Simulation summary

- Fr2WOCl5 (space group I4mm): r²SCAN+SOC mean atomic volume 31.4 Å^3/atom
- Lu3ScHf2C4 (space group C2): PET-MAD-S 1.6 (machine-learned potential) mean atomic volume 16.3 Å^3/atom
- La6MoSe12 (space group R-3): DFT-PBEsol mean atomic volume 28.5 Å^3/atom
- BaCaOS (space group P63mc): DFT-r2SCAN mean atomic volume 26.0 Å^3/atom
- Hf3Ge (space group Pm-3m, no. 221): PET-MAD-S 1.6 (machine-learned potential) mean atomic volume 19.6 Å^3/atom
- AgAlO2 (space group P3m1): DFT-HSE06 mean atomic volume 10.7 Å^3/atom [experimental value: AgAlO2 (P63/mmc): volume = 11.09 Å³/atom (diffraction)]
- SrNbNO2 (space group P4mm, no. 99): Hartree-Fock (remark: doubtful: it relaxed to a cell whose proportions differ from the given one's by over 8%) mean atomic volume 15.0 Å^3/atom
- cubic perovskite BaMoO3 (space group Pm-3m), -2% uniaxial strain along [111]: LAK mean atomic volume 13.6 Å^3/atom
- Al2NP (space group P3m1, no. 156): BEEF-vdW mean atomic volume 15.3 Å^3/atom
- delafossite PdCoO2 (space group R-3m), +2.4% biaxial strain in the (0001) plane: PET-MAD-S 1.6 (machine-learned potential) mean atomic volume 10.6 Å^3/atom
- KNbO3 (space group Amm2, no. 38), +1.6% isotropic strain within the (010) plane: r²SCAN+D3(BJ)-ATM mean atomic volume 13.2 Å^3/atom [experimental value: unstrained KNbO3 (Amm2): volume = 12.94 Å³/atom (diffraction)]
- ordered Mg0.5Zn0.25Cd0.25O (space group I-4, no. 82): DFT-r2SCAN mean atomic volume 12.8 Å^3/atom
- BaNi3Zn2 (space group P6/mmm, no. 191): rev-vdW-DF2 mean atomic volume 16.3 Å^3/atom
- IrPS (space group P213): DFT-HSE06 mean atomic volume 14.9 Å^3/atom
- LiZrRhSn (space group F-43m), -0.75% biaxial strain in the (001) plane: DFT (LDA) mean atomic volume 15.9 Å^3/atom
- HgTl2SnI4 (space group C2/m, no. 12): DFT-HSE06 mean atomic volume 41.6 Å^3/atom
- ordered Cs0.5Rb0.5ZnSb (space group P-3m1, no. 164): PET-OMat-S (machine-learned potential) mean atomic volume 36.3 Å^3/atom
- ordered Na1.5Li0.5SrO2 (space group Cm, no. 8): DFT-r2SCAN mean atomic volume 14.5 Å^3/atom
- RbRhTe2 (space group P-3m1, no. 164): DFT-r2SCAN mean atomic volume 29.7 Å^3/atom
- Cu3AsSe3S (space group R3m, no. 160), under 1 GPa: DFT-PBEsol mean atomic volume 19.9 Å^3/atom
- BaCaNiSbO6 (space group F-43m): DFT-PBEsol mean atomic volume 12.1 Å^3/atom
- CoPd3 (space group P4/mmm), +2% biaxial strain in the (001) plane: DFT-r2SCAN mean atomic volume 14.3 Å^3/atom
- TiPtZn (space group Cmcm): DFT-HSE06 mean atomic volume 15.4 Å^3/atom
- Nb3Co2Cu (space group P-3m1, no. 164), [11-20] axis strained uniaxially by +1%: DFT-r2SCAN mean atomic volume 14.3 Å^3/atom